DFT results

Calculations on B4N2PAs (R3m) (+0.8% uniaxial strain along [11-20]) with GFN1-xTB (tight binding) yield a computed direct band gap of 0.294 eV.
With TPSS, we obtain for YRbSe2 (R3m) (keeping the KYSe2 lattice) a computed direct band gap of 2.865 eV.
With HSE12s, we obtain for B3N2P (Imm2) (biaxial ε_∥ = -1%, (100) plane) a computed direct band gap of 1.695 eV.
With PBEsol0, we obtain for K6O2S (P-31m) (at 3 GPa) a computed direct band gap of 2.997 eV.
With vdW-DF3-opt1, we obtain for SrMgSe2 (R-3m) (+1.5% biaxial strain in the (0001) plane) a computed direct band gap of 2.102 eV.
With DFT (LDA), we obtain for Hf3PtS3Se5 (P3m1) (+2% biaxial strain in the (0001) plane, other dimensions held) a computed direct band gap of 0.894 eV.
With GW (G0W0@r2SCAN), we obtain for CdZn3S4 (Amm2) a computed direct band gap of 3.186 eV. Measurements on Cd0.25Zn0.75S (alloy, P63mc) find a band gap of 3.2 eV (film, optical absorption).
With ωB97X, we obtain for NBrCl (P-1) (biaxial ε_∥ = +0.8%, (100) plane) a computed direct band gap of 8.236 eV.
With evGW0@PBEsol, we obtain for Al2IClBr4 (P1) a computed direct band gap of 5.470 eV.
With HISS, we obtain for As2O3 (P31c) a computed direct band gap of 4.662 eV. Measurements on As2O3 (monoclinic, P21/c) find a band gap of 4.0 eV.
With hybrid DFT (HSE06), we obtain for TlNaS5 (Cm) a computed direct band gap of 2.471 eV.
With B3LYP, we obtain for Ga5InAs6 (P3m1) a computed direct band gap of 1.091 eV.
With DFT (r2SCAN), we obtain for ordered Mg0.25Hg0.75S (P3m1) a computed direct band gap of 0.428 eV.
Calculations on GeBi4Te7 (P-3m1) with DFT (LDA) yield a computed direct band gap of 0.487 eV. Experiment gives it a band gap of 0.21 eV (powder, temperature dependence of resistivity in the intrinsic region).
Calculations on Se4O9 (R-3) with optB88-vdW yield a computed direct band gap of 1.552 eV.
Calculations on SnGeSiO6 (P312) with hybrid DFT (HSE06) yield a computed direct band gap of 4.369 eV, a G_VRH of 145.9 GPa, a Hill-averaged Young's modulus of 367.0 GPa, a single-crystal elastic constant C11 of 481.3 GPa, a single-crystal elastic constant C12 of 177.1 GPa and a single-crystal elastic constant C13 of 150.3 GPa.
With DSH+SOC, we obtain for MgSiF6 (Fm-3m) a computed direct band gap of 15.01 eV.
Calculations on sulvanite-type VCu3Te4 with DD-RSH-CAM (remark: doubtful: the step to a band edge, which was taken from another method's bands, may not hold here) yield a computed direct band gap of 1.527 eV.
With r2SCAN0, we obtain for chalcopyrite ZnSiN2 a computed direct band gap of 5.832 eV.
With r2SCAN+SOC, we obtain for CdBe3S3Se (R3m) (keeping the Be3ZnS3Se lattice) a computed direct band gap of 1.793 eV.
Calculations on CdBeSe2 (Cm) with DFT (LDA) yield a computed direct band gap of 1.297 eV.
With hybrid DFT (HSE06), we obtain for GeSi2 (I-4m2) (-2% biaxial strain in the (001) plane) a computed direct band gap of 1.293 eV.
Calculations on SiPtO4 (I41md) with r2SCAN+rVV10 yield a computed direct band gap of 1.718 eV.
Calculations on Zn4SSe3 (I-42m) (+1% uniaxial strain along [001]) with hybrid DFT (HSE06) yield a computed direct band gap of 2.588 eV.